- BiTlS₂ (Fd-3m): r2SCAN+rVV10 volume per atom 26 Å³/atom; vs experimental value: BiTlS2 (R-3m): volume 26.59 Å³/atom (295 K, diffraction)
- GaPtSc (Pnma): r2SCAN+rVV10 volume per atom 17 Å³/atom
- Rb2Se3 (Cmc21): r2SCAN+rVV10 volume per atom 33 Å³/atom; vs experimental value: volume 34.02 Å³/atom (diffraction)
- Hf₂BC (Cmcm): r²SCAN volume per atom 13 Å³/atom
- PdHgCl₆ (R-3c): r2SCAN+rVV10 volume per atom 23 Å³/atom
- AgKPo (P4/nmm): r2SCAN+rVV10 volume per atom 32 Å³/atom
- PbLi₃I₅ (Cm): r2SCAN+rVV10 volume per atom 33 Å³/atom
- GaInSe₃ (Cc): r²SCAN volume per atom 28 Å³/atom
- Lu2IrH3I2 (Cm): r2SCAN+D3 volume per atom 20 Å³/atom
- ZnCuSrH (P4/nmm): r²SCAN volume per atom 19 Å³/atom
- RhSc₂Br₂ (I4/mmm): r2SCAN+rVV10 volume per atom 21 Å³/atom
- InLi₄NaO₄ (C2/m): r2SCAN+rVV10 volume per atom 10 Å³/atom
- AlLa₂SiH₃ (Pm): r²SCAN volume per atom 16 Å³/atom
- Sn₃Ir₂RuLa₃ (P-62m): r²SCAN volume per atom 23 Å³/atom
- Pb₃GeS₄ (Pm-3m): r²SCAN volume per atom 25 Å³/atom
- MgLuLiN₂ (P3m1): r²SCAN volume per atom 11 Å³/atom